DFT results

formula & space group & case & theory & remark & result & experimental value \\
\hline
hexagonal CdSe (cadmium(II) selenide) & P6$_{3}$/mmc, hexagonal & (11-20) slab, film thickness 10.2 Å & DFT-PBE & - & theoretical E$_{gap}$ 0.74 eV & bulk CdSe (hexagonal, point group 6mm): band gap 1.67 eV (single crystal, 298 K, direct) \\
FePtPd2Ni4 & P4mm & neutral Fe-on-Ni antisite (next to 4 Ni, 4 Pd and 4 Pt), 32-atom cell & DFT-r2SCAN & - & mean outward displacement of first-shell atoms from the defect site 0.010 Å; displacement d$_{max}$ of the most displaced host atom 0.034 Å & - \\
rhombohedral SrAg$_{4}$As$_{2}$ & R-3m, rhombohedral & - & DFT-PBE & - & lattice parameter a 4.614 Å; lattice constant c 24.42 Å; mass density 7.403 g cm⁻³; average nearest-neighbor distance ⟨d$_{NN}$⟩ 2.784 Å; smallest interatomic separation 2.704 Å & a = 4.556 Å (single crystal, single-crystal X-ray diffraction) \\
rhombohedral PbFe$_{2}$TiO$_{6}$ & R3, rhombohedral & neutral vacancy on the iron sublattice (VFe) (site 1 of 2), relative to the pure elements, supercell of 40 atoms & DFT-PBEsol & - & formation energy 2.81 eV & - \\
PtNiO4 & C2/m & - & PBE+D3(BJ) & - & mean interlayer d-spacing 4.345 Å & - \\
SbNbSe4 & P2/m & sheet, 1 layer & PBE+D3(BJ) & - & ΔE$_{f}$ -0.37 eV/atom & - \\
rhombohedral ZrTiNO & R3m, rhombohedral & neutral antisite titanium on the zirconium sublattice (TiZr), relative to the pure elements, supercell of 28 atoms & DFT-r2SCAN & - & formation energy 0.02 eV & - \\
Zr$_{2}$InC MAX phase & - & neutral zirconium self-interstitial (Zr$_{\mathrm{i}}$), calculated in a cell of 32 atoms & DFT-PBEsol & - & average DOS within approximately ±0.4 eV of the Fermi level 0.425 states/eV per atom & - \\
rhombohedral NaYO$_{2}$ (sodium yttrium oxide) & R-3m, rhombohedral & - & DFT-PBE & - & lattice parameter a 3.420 Å; lattice constant c 16.73 Å; mass density 4.230 g cm⁻³; average nearest-neighbor distance ⟨d$_{NN}$⟩ 2.360 Å; smallest interatomic separation 2.297 Å & a = 3.405, c = 16.601 Å (powder XRD) \\
tetragonal VMnN & I4$_{1}$md, tetragonal & - & PET-OMat-S (machine-learned potential) & - & V/N 10.6 Å³/atom & - \\
rhombohedral Hg$_{3}$B$_{2}$O$_{6}$ & R-3c, rhombohedral & two-dimensional structure, 2 layers thick & PBE+D3(BJ) & - & ionization energy 6.59 eV & - \\
trigonal CoNiCu & P3m1, trigonal & (11-20) slab, film thickness 3.8 Å & DFT-PBE & - & surface energy per unit area 2.04 J/m2 & - \\
cubic MnPtSb & F-43m, cubic & - & DFT-r2SCAN & - & average DOS within approximately ±0.4 eV of the Fermi level 0.314 states/eV per atom; spin polarisation near the Fermi level 42.66 %; maximum site-projected spin moment 4.128 Bohr magnetons & ordered moment 4.02 μB (for Mn, XMCD sum rules) \\
monoclinic SiGe$_{5}$P$_{8}$ & Pm, monoclinic & - & DFT-PBE & - & ΔE$_{f}$ 0.20 eV/atom & - \\
cubic Nb$_{6}$InSn & Pm-3, cubic & neutral antisite indium on the tin sublattice (InSn), calculated in a cell of 32 atoms & DFT-PBEsol & - & average DOS within approximately ±0.4 eV of the Fermi level 1.230 states/eV per atom & - \\
spinel MgRh2O4 & Fd-3m & Cu substituting for Mg, 1 in 8 & DFT-r2SCAN & doubtful & total spin magnetic moment of the cell 1 Bohr magnetons & - \\
zinc-blende tin monocarbide & F-43m, cubic & (110) slab, 7.1 Å thick hydrogen-passivated film & PBE+D3(BJ) & - & electron affinity 2.36 eV & - \\
In5GaS6 & - & sheet & DFT-HSE06 & doubtful & ionization energy 6.88 eV & - \\
trigonal TaMoN$_{2}$ & P3m1, trigonal & - & DFT-PBEsol & - & lowest zone-center optical phonon frequency (negative if imaginary) 92.48 cm^-1 & - \\
hexagonal CaAgP & P-62m, hexagonal & (10-10) slab, film thickness 6.1 Å & DFT-PBE & doubtful & work function φ 2.85 eV & - \\
cubic TiV$_{3}$Co$_{8}$Sn$_{4}$ & Pm-3m, cubic & - & WC & - & average DOS within approximately ±0.4 eV of the Fermi level 0.963 states/eV per atom; spin polarisation near the Fermi level 20.03 %; maximum site-projected spin moment 0.990 Bohr magnetons & - \\
delafossite LaCuO$_{2}$ & R-3m, rhombohedral & (11-20) slab, film thickness 3.9 Å & DFT (LDA) & - & theoretical E$_{gap}$ 2.46 eV & - \\
willemite-II trisilicon tetranitride & - & germanium at the nitrogen position (GeN), substituted fraction x = 1/16 & DFT (LDA) & - & total spin magnetic moment of the cell 0.998 Bohr magnetons; maximum site-projected spin moment 0.365 Bohr magnetons & - \\
Cs2PtCl3I3 & R3m & - & DFT-PBEsol & doubtful: it includes the strain energy of another functional's geometry & ΔE$_{f}$ -1.31 eV/atom & - \\
monoclinic BiSb$_{3}$Se$_{4}$Te$_{2}$ & Pm, monoclinic & two-dimensional structure, 2 layers thick & DFT (LDA) & doubtful & ionization energy 5.31 eV & - \\
full-Heusler LiPd$_{2}$Ge & - & neutral vacancy on the palladium sublattice (VPd), relative to the pure elements, supercell of 32 atoms & DFT (LDA) & doubtful: it includes the strain energy of another functional's geometry & formation energy 0.87 eV & - \\
Li3Ga2AlSO5 & P1 & - & DFT-PBEsol & - & average distance d$_{avg}$ from S to the 6 nearest atoms 2.391 Å & - \\
cubic Cu$_{3}$Ni & Pm-3m, cubic & (111) slab, film thickness 6.1 Å & DFT-PBE & - & average DOS within approximately ±0.2 eV of the Fermi level 0.473 states/eV per atom & - \\
orthorhombic Zn$_{5}$S$_{4}$Se & Imm2, orthorhombic & - & DFT-PBEsol & - & theoretical E$_{gap}$ 1.77 eV & - \\
tetragonal Zr$_{2}$Ag & I4/mmm, tetragonal & - & PET-MAD-S 1.6 (machine-learned potential) & - & V/N 21.4 Å³/atom & volume 21.08 Å³/atom (diffraction) \\
Al3BN4 & P-42m & neutral H interstitial, under +2.4% of biaxial strain in the (001) plane, 32-atom cell & DFT-PBEsol & - & displacement d$_{max}$ of the most displaced host atom 0.693 Å & - \\
wurtzite InN & P63mc & (10-10) surface, 6.1 Å film & HSEsol & - & ionization energy 5.75 eV & - \\